Simulation summary

DFT-LDA run on Cs2AgCrCl6 [P-3m1], +2% [11-20] uniaxial strain finished: largest on-site spin moment = 2.710 Bohr magnetons, strain energy = 1.020 meV atom⁻¹, uniaxial normal stress (compression negative) = 0.617 GPa
HSE06 hybrid DFT run on MoFe2Al [Fm-3m] (remark: not the ground state; doubtful) finished: largest on-site spin moment = 0.919 Bohr magnetons
GGA-PBE run on Ca5V2Bi6 [Pbam] finished: largest on-site spin moment = 1.940 Bohr magnetons
GGA-PBE run on V2Pd2Ag [Cmcm] finished: largest on-site spin moment = 1.270 Bohr magnetons
PBEsol+U run on FePb2TaO6 [Pmna] (remark: not the ground state) finished: largest on-site spin moment = 4.342 Bohr magnetons [experiment: FePb2TaO6 (alloy, R3m): ordered moment 3.08 μB (for Fe, 10 K, neutron powder diffraction)]
GGA-PBEsol run on Gd2CdO4 [I4/mmm], under 4 GPa finished: largest on-site spin moment = 6.776 Bohr magnetons
HSE06 hybrid DFT run on VSnS4, sheet finished: largest on-site spin moment = 1.216 Bohr magnetons
GGA-PBEsol run on MnSe [P63/mmc], +1% biaxial strain in the (10-10) plane finished: largest on-site spin moment = 3.879 Bohr magnetons, strain energy = 1.207 meV atom⁻¹, mean in-plane stress (negative in compression) = 1.186 GPa
DFT-LDA run on Zn2NiO3 [P-3m1], fixed Mn2NiO3 cell finished: largest on-site spin moment = 1.494 Bohr magnetons
RPBE+U run on KEuPd5Cu5 [Cmm2] finished: largest on-site spin moment = 6.701 Bohr magnetons
r2SCAN meta-GGA run on Li2VMo2O8 [P1] finished: largest on-site spin moment = 1.930 Bohr magnetons
HSE06 hybrid DFT run on CaTiAsBr [Pmm2] finished: largest on-site spin moment = 1.562 Bohr magnetons
r2SCAN meta-GGA run on PbCr2Nb2O9 [Cmc2_1] finished: largest on-site spin moment = 2.920 Bohr magnetons
GGA-PBE run on skutterudite EuOs4Sb12, +3% [111] uniaxial strain finished: largest on-site spin moment = 6.809 Bohr magnetons, strain energy = 6.971 meV atom⁻¹, uniaxial normal stress (compression negative) = 3.127 GPa
GGA-PBEsol run on crednerite CuMnO2, -0.75% [010] uniaxial strain finished: largest on-site spin moment = 3.184 Bohr magnetons, strain energy = 0.566 meV atom⁻¹ [experiment: unstrained CuMnO2 (C2/m): ordered moment 3.03 μB (for Mn, 4 K, neutron powder diffraction)]
rSCAN run on Ba2TiRuO6 [P4/mmm], ε_biax = +0.5% in the (100) plane (remark: doubtful) finished: largest on-site spin moment = 0.042 Bohr magnetons
r2SCAN meta-GGA run on MnCl2 [C2/m], +2.4% biaxial strain in the (001) plane finished: largest on-site spin moment = 4.489 Bohr magnetons
GGA-PBE run on MnNiTi2O6 [R3], +2.25% shear, axes [11-20] and [0001] finished: largest on-site spin moment = 4.224 Bohr magnetons, strain energy = 1.011 meV atom⁻¹, shear component of the stress tensor = 1.354 GPa
r2SCANh run on MgCo3O4 [P3m1] (remark: not the ground state) finished: largest on-site spin moment = 2.467 Bohr magnetons
GGA-PBE run on EuPd2PAs [P4mm] finished: largest on-site spin moment = 6.498 Bohr magnetons
WC run on NiTiF6 [Fm-3m], fixed NiZrF6 cell finished: largest on-site spin moment = 1.749 Bohr magnetons
GGA-PBEsol run on CoNi3O4 [P2/m], [100] axis strained by +1.5%, remaining dimensions unchanged finished: largest on-site spin moment = 2.301 Bohr magnetons, strain energy = 1.758 meV atom⁻¹, uniaxial normal stress (compression negative) = 4.453 GPa
GGA-PBE run on Mn5Ga3Pb2 [Cmcm] finished: largest on-site spin moment = 2.960 Bohr magnetons
r2SCAN meta-GGA run on V2GeO4F2 [Pnma], ε_biax = +2% in the (100) plane finished: largest on-site spin moment = 1.508 Bohr magnetons, strain energy = -8.110 meV atom⁻¹, mean in-plane stress (negative in compression) = 3.218 GPa